crystal & symmetry & system & method & remark & result & experiment \\
\hline
TaSe$_{2}$ & - & neutral Ta-site vacancy in a sheet, 36-atom cell & PBE & - & WF 4.85 eV & - \\
cubic PdAsSe & P2$_{1}$3 & - & PET-MAD-S 1.6 (machine-learned potential) & - & average volume per atom 19.4 Å^3/atom & volume = 18.87 Å³/atom (diffraction) \\
orthorhombic In$_{2}$GaAs$_{3}$ & Imm2 & (100) face, 8.4 Å film & SevenNet-l3i5 (machine-learned potential) & - & surface formation energy 0.44 J/m2 & - \\
W2S3Te & Pmn21 & - & PBE+D3(BJ) & - & direction-averaged hole mass m$_{h}$ (harmonic mean) 0.826 m0; polycrystalline shear modulus in the Voigt-Reuss-Hill approximation 45.40 GPa; Young's modulus (Voigt–Reuss–Hill average) 108.5 GPa; isotropic Poisson ratio (VRH) 0.195 & - \\
Ge3Si5 & Cm & neutral Si vacancy (site 5 of 5), 32-atom cell, Ge-rich & LDA & - & defect formation energy 2.70 eV & - \\
tetragonal Si$_{5}$C & I$\bar{4}$m2 & N substituting for C, 1 in 5 & r2SCAN & - & ΔE$_{sub}$ -0.19 eV & - \\
Nb$_{2}$Te$_{3}$S & - & 2D slab & r2SCAN+rVV10 & - & density of states N(E) averaged over approximately E$_{F}$ ± 0.4 eV 0.617 states/eV per atom & - \\
triclinic Ga$_{3}$AlAs$_{4}$ & P1 & neutral As-site vacancy (site 4 of 4), under +1% of biaxial strain in the (001) plane ({311} on the underlying cubic axes), 32-atom cell & PBEsol & - & average outward breathing displacement of the defect's nearest neighbours -0.236 Å; maximum atomic displacement in the host lattice 0.574 Å & - \\
monoclinic CdZnSe$_{2}$ & Cm & (010) face, 6.2 Å film & PBEsol & - & CBM depth below vacuum 3.91 eV & - \\
monoclinic BaSeO$_{3}$ & P2$_{1}$/m & (010) face, 11.3 Å film & HSE06@PBE & - & calculated band gap 4.92 eV & - \\
rhombohedral HgCdSTe & R3m & (11$\bar{2}$0) face, 4.4 Å film & PET-OMat-S (machine-learned potential) & - & surface formation energy 0.11 J/m2 & - \\
monoclinic Ga$_{4}$PAs$_{3}$ & Cm & (010) face, 6.0 Å film & MS2 & doubtful: it includes the strain energy of another functional's geometry & surface formation energy 0.78 J/m2 & - \\